Calculated properties

According to PET-OMat-S (machine-learned potential), a sheet of ordered InSe₀.₅S₀.₅ (-1.2% in-plane biaxial strain) (remark: without LO-TO splitting) has a top optical phonon of 267 cm⁻¹. At the PBE level, orthorhombic ordered Na₀.₅Li₀.₅Si (space group Imm2) shows a longest distance from Na to its first shell of neighbours of 3.324 Å. At the PBEsol level, tetragonal ordered Ba₀.₅Ca₀.₅TiO₃ (space group P4/mmm) (uniaxially strained by +2% along [001]) shows a mean electron mass of 0.56 electron masses. According to SevenNet-0 (machine-learned potential), rhombohedral ordered Cs₀.₅Li₀.₅NbO₃ (space group R32) (remark: without LO-TO splitting) has a top optical phonon of 813 cm⁻¹. At the PBE level, Sc4GeAlC2 (space group P-6m2) (+1.5% uniaxial strain along [0001]) shows a mean transverse strain of -0.217 %. At the PBE level, zinc silicate-II (uniaxially strained by +3.6% along [001]) shows a mean electron mass of 0.32 electron masses. At the PBE+D3(BJ) level, rock-salt lanthanum monosulfide (space group Fm3̄m) shows a volume of 24.6 Å³ per atom. In the lab, it shows a volume of 25.08 Å³/atom (diffraction). At the revTPSS level, trigonal In₃NPAs (space group P3m1) (remark: doubtful: it includes the strain energy of another functional's geometry) shows an energy of formation of 0.10 eV per atom. At the vdW-DF level, rock-salt AgCl (space group Fm-3m) (-3% biaxial strain in the (110) plane) shows a calculated smallest direct gap of 2.964 eV. When unstrained AgCl (Fm-3m) is measured, the smallest direct gap is 5.15 eV (single crystal, direct transition at zone centre). According to r²SCAN, tetragonal CsAuBr₃ (space group I4/mmm) (lattice fixed to that of CsAuCl₃) has a calculated band gap of 0.00 eV. Measurements on unstrained CsAuBr3 (I4/mmm) find a band gap of 1.6 eV. According to MACE-MPA-0 (machine-learned potential), hexagonal SrLa₃As₃S (space group P6̄m2) (remark: without LO-TO splitting) has a top optical phonon of 246 cm⁻¹. According to PBEsol, Mo4Cr2CN5 (space group P3m1) (-2.4% biaxial strain in the (0001) plane) has a strain normal to the (0001) plane of 1.483 %. At the PBE0@PBE level, orthorhombic ordered Mg₀.₇₅Cd₀.₂₅F₂ (space group Cmmm) (uniaxially strained by +4.5% along [100]) shows a calculated smallest direct gap of 8.041 eV. According to r²SCAN+D3(BJ), tetragonal Cu₂ZnSnO₄ (space group P4mm) has a volume of 13.6 Å³ per atom. At the LDA level, orthorhombic NaTiSSe (space group Pmm2) (+3% biaxial strain parallel to (001), zero out-of-plane strain) shows a mean distance to the nearest neighbour of 2.463 Å, a shortest distance from Na to its first shell of neighbours of 2.744 Å and a longest distance from Na to its first shell of neighbours of 2.864 Å. According to PET-OMat-S (machine-learned potential), tetragonal NbNiSi₂ (space group I4̄m2) has an energy of formation of -0.37 eV per atom. At the PBEsol level, tetragonal Sr₂Fe₂OS₂F₂ (space group I4/mmm) (↑↓↑↓ spin stacking of (101) planes) shows a net moment of 0.00 μB per atom. According to rev-vdW-DF2, monoclinic CdCoCl₄ (space group C2/m) ((100) in-plane biaxial strain of +1.2%) has a volume of 22.8 Å³ per atom. According to rSCAN, rhombohedral ordered Cd₀.₄Zn₀.₆Te (space group R3m) has a calculated smallest direct gap of 1.337 eV. In experiments on Cd0.4Zn0.6Te (alloy, zinc blende, F-43m), the optical gap is 1.7 eV (film, direct; thermally evaporated, annealed at 400 C in Ar, UV-VIS-NIR spectroscopy). At the GFN1-xTB (tight binding) level, WZrS2Se2 (space group Pm) (remark: doubtful: it relaxed to a cell whose proportions differ from the given one's by over 8%) shows a lowest optical phonon at the zone centre (negative if imaginary) of 18.90 cm⁻¹. According to PBE0@PBE, monoclinic In₄Ga₂P₃As₃ (space group Cm) (uniaxially strained by -1% along [001]) has a calculated smallest direct gap of 1.453 eV. According to r²SCAN, Ba2AlTaO6 (space group P4/mmm) has a bulk modulus of 174 GPa. According to AM05, tetragonal rubidium triiodide (RbI₃) (space group I4/mmm) (remark: doubtful) has a density of states within about 0.2 eV of the Fermi level of 0.737 states/eV per atom. According to r²SCAN+rVV10, rock-salt SnSb (space group Fm-3m) (+2.4% biaxial strain in the (001) plane) has a density of states within about 0.2 eV of the Fermi level of 0.409 states/eV per atom, a mean Fermi velocity of 13.88 10⁵ m/s, an energy relative to the unstrained cell of 14.87 meV/atom and a mean in-plane stress, positive in tension of 3.276 GPa. According to MACE-MPA-0 (machine-learned potential), rhombohedral Ti₄HfCN₄ (space group R3m) has an energy of formation of -1.62 eV per atom. At the PBE level, orthorhombic La₃Ni₅P (space group Imma) shows an energy of formation of -0.52 eV per atom. At the WC level, ZrWSiN (space group R3m) shows a volume of 14.1 Å³ per atom. At the PET-OMat-S (machine-learned potential) level, monoclinic CuCo₂CrO₄ (space group C2/m) ((001) in-plane biaxial strain of -0.5%) shows an energy relative to the unstrained cell of 0.586 meV/atom and a mean in-plane stress, positive in tension of -1.613 GPa. According to PBEsol, tetragonal RbN₂ (space group I4/mmm) has a lowest optical phonon at the zone centre (negative if imaginary) of 166.3 cm⁻¹. At the PET-OMAD-S (machine-learned potential) level, ScNbVMo (space group Pm) (+1.5% uniaxial strain along [100]) shows an energy relative to the unstrained cell of 0.998 meV/atom and a uniaxial stress, positive in tension of 1.318 GPa. At the PBE level, hexagonal W₂MoN₃ (space group P6̄m2) shows an energy of formation of -0.36 eV per atom. At the PBEsol level, Pb2ZnH6 (space group I4/mmm) shows a density of states at the Fermi level of 0.139 states/eV per atom.